DFT results

With DFT-LDA, we obtain for BiCaBO4 in C2/m, #12 a conduction-band effective mass of 0.67 m₀.
With OFR2, we obtain for MoTiW2Te8 in P-6m2, #187 an electronic density of states near the Fermi level (within about 0.4 eV) of 0.264 states/eV per atom.
Calculations on K2HgBr3Cl in Cm with DFT-LDA (remark: doubtful: it relaxed to a cell whose proportions differ from the given one's by over 8%) yield an average volume per atom of 29.5 Å^3/atom.
Calculations on arsenic dioxide in Im-3m, #229 with SCAN+rVV10 yield an average volume per atom of 11.2 Å^3/atom. When AsO2 (Pnma) is measured, the volume is 13.63 Å³/atom (diffraction).
Calculations on Mg6Pd2Al in P-3m1 with DFT (PBEsol) yield an average volume per atom of 17.9 Å^3/atom.
Calculations on GaCuBeTe3 in Cm, #8 with r2SCAN meta-GGA yield an E_f of -0.36 eV per atom.
With r2SCAN meta-GGA, we obtain for CrTaC in P3m1, #156 (under biaxial strain of +1.5% in the (11-20) plane) an average volume per atom of 12.0 Å^3/atom.
With DFT (PBEsol), we obtain for LaNaOSe in P4/nmm (on the lattice of LaAgOSe) an ε(0) of 14.6.
With M11, we obtain for chalcopyrite silver indium telluride (under biaxial strain of -0.8% in the (100) plane) a theoretical bandgap energy of 5.05 eV. Experimentally, unstrained AgInTe2 (chalcopyrite, I-42d) has a band gap of 0.95 eV.
Calculations on ordered Sc0.5Al0.5N in P3m1, #156 (pressure: 7.5 GPa) with r2SCAN meta-GGA yield a (V − V0)/V0 of -4.068 %.
Calculations on Pb3Sr2BaSe5S in P1, #1 with r2SCAN meta-GGA yield a mh* (harmonic average over directions) of 0.385 m₀, a highest zone-center phonon frequency of the computed cell of 189.5 cm⁻¹ and an excess enthalpy over a mechanical mixture of C2/m BaSr2Pb3S6 and C2/m BaSr2Pb3Se6 of 3.590 meV per atom.
With r2SCAN meta-GGA, we obtain for Ag2HSeI in P21/m an average first-shell bond length around the Ag site of 2.851 angstrom.
With HSE06 hybrid DFT, we obtain for NiCu2SiS3Te in Cm, #8 an average volume per atom of 19.7 Å^3/atom.
Calculations on magnesium orthogermanate in Cmc2_1, #36 with MS1 yield an E_f of -2.36 eV per atom.
Calculations on TiCdTeO6 in P312, #149 with RPA@r²SCAN yield an E_f of -1.89 eV per atom.
Calculations on BiAgLi2S4 in I-42m, #121 with optB88-vdW yield an average volume per atom of 23.3 Å^3/atom.
Calculations on ordered In0.5Ga0.5As0.25Sb0.75 in Pmm2, #25 (under biaxial strain of -1% in the (100) plane) with r²SCANh yield a theoretical bandgap energy of 0.42 eV.
Calculations on InYS2 in R-3m, #166 with DFT (PBEsol) yield a conduction-band effective mass of 0.89 m₀.
With DFT (PBEsol), we obtain for yttrium scandate in Imma, #74 (pressure: 5 GPa) (remark: without LO-TO splitting) a highest phonon wavenumber at q = 0 (without LO–TO splitting) of 725 cm⁻¹.
With DFT (PBEsol), we obtain for Ag2CaGe2 in I4/mmm, #139 (uniaxially strained by -2% along [110]) an electronic density of states near the Fermi level (within about 0.2 eV) of 0.292 states/eV per atom, a strain energy of 1.542 meV per atom and a uniaxial normal stress (compression negative) of -1.434 GPa.
With HSE06+D3(BJ), we obtain for alpha-Bi2SeO5 in Aem2, #39 (+1.6% biaxial strain in (100), no Poisson relaxation) a theoretical bandgap energy of 4.07 eV.
With r2SCAN meta-GGA, we obtain for AlPd2Ta in P4/mmm, #123 (+2% biaxial strain in (001), no Poisson relaxation) an average nearest-neighbour interatomic distance of 2.695 angstrom, a shortest Al–X distance (X in the first shell) of 2.630 angstrom and a maximum first-shell Al–neighbour separation r_max of 2.944 angstrom.
With DFT (PBEsol), we obtain for TaWSi2 in P-6m2, #187 an electronic density of states near the Fermi level (within about 0.2 eV) of 0.469 states/eV per atom, an avg. Fermi velocity vF of 4.764 10⁵ m/s, an arithmetic mean of the Voigt and Reuss shear moduli of 56.08 GPa, a Young's modulus (Voigt–Reuss–Hill average) of 154.3 GPa, an elastic stiffness constant C11 of 210.7 GPa and an elastic stiffness constant C12 of 182.5 GPa.
Calculations on zincblende gallium nitride (under biaxial strain of -2.4% in the (001) plane) with CHGNet 0.3.0 (machine-learned potential) yield an average volume per atom of 11.5 Å^3/atom. As measured, unstrained GaN (P63mc) has a volume of 11.52 Å³/atom (diffraction).